crystal  symmetry  system  method  calculated widest band gap in the vicinity of the Fermi level [eV]  calculated energy gap between occupied and unoccupied states [eV]  measured
ordered Sn0.125Si0.875C  Cm, monoclinic  N(C) (site 5 of 8), doped with 12.5% nitrogen  PBEsol+D3(BJ)  1.128  0.000  -
YSc2Al3N6  Cm, monoclinic  neutral V(Al) (6-fold site), 24 atoms/cell  revPBE  0.880  0.250  -
HfSiO4  Cmmm, orthorhombic  neutral V(Si), 24 atoms/cell  GGA-PBE  2.565  0.000  undoped HfSiO4 (amorphous): band gap = 6.0 eV
tungstenite (WS2)  P6_3/mmc, hexagonal  ε_biaxial = +2.4%, strain plane (0001)  GGA-PBE  0.767  0.767  unstrained WS2 (P63/mmc): band gap = 1.4 eV (bulk, indirect)
Li2NbBiO6  R3  Ti substituting for Nb, 1 in 4  GGA-PBE  1.430  0.000  -
ordered Na0.5Li0.5TaO3  R3, rhombohedral  -  LDA  4.445  4.445  -
TiSn3S4Se4  P3m1, trigonal  neutral V(Se) (site 3 of 4), 36 atoms/cell  HSE06  0.678  0.678  -
α-PbO2-type GeO2  Pbcn  -  PBE+D3  1.940  1.940  GeO2 (rutile, P42/mnm): band gap = 4.68 eV (10 K, optical absorption)